1. Ca1 Ga1 Ge1 H1 (P3m1, No. 156): DFT (LDA) V/N 16.5 Å³ per atom; vs measured: volume 17.90 Å³/atom (diffraction)
2. CuAu-I Ga0.5Al0.5As: PET-OMAD-S (machine-learned potential) V/N 22.8 Å³ per atom
3. ordered Sc0.5Al0.5N (P-4m2, No. 115): PW91+SOC V/N 12.6 Å³ per atom
4. Ag1 Al3 (P-6m2, No. 187): DFT-PBEsol V/N 16.3 Å³ per atom
5. rhombohedral germanium telluride: DFT-r2SCAN V/N 27.9 Å³ per atom; vs measured: GeTe (Fm-3m): volume 26.81 Å³/atom (diffraction)
6. ordered In0.25Ga0.75Sb (P-43m, No. 215): DFT-PBEsol V/N 30.1 Å³ per atom
7. lanthanum aluminum germanide (LaAlGe) (I4_1md, No. 109), P = 1.5 GPa: DFT-PBEsol V/N 22.4 Å³ per atom; vs measured: LaAlGe (I41md) at ambient pressure: volume 23.23 Å³/atom (diffraction)
8. GaAl3As4 (P-4m2): PET-OMAD-S (machine-learned potential) V/N 22.9 Å³ per atom
9. Heusler TiRu2Al (Fm-3m, No. 225): DFT-r2SCAN V/N 13.9 Å³ per atom
10. Be1 S2 Zn1 (P-4m2, No. 115), uniaxial [100] strain of -3.6%: DFT (LDA) V/N 15.8 Å³ per atom
11. Al2AsP (P-4m2): DFT-PBEsol V/N 21.7 Å³ per atom
12. ordered Hf0.5Zr0.5N (P-6m2, No. 187): DFT-PBE V/N 11.9 Å³ per atom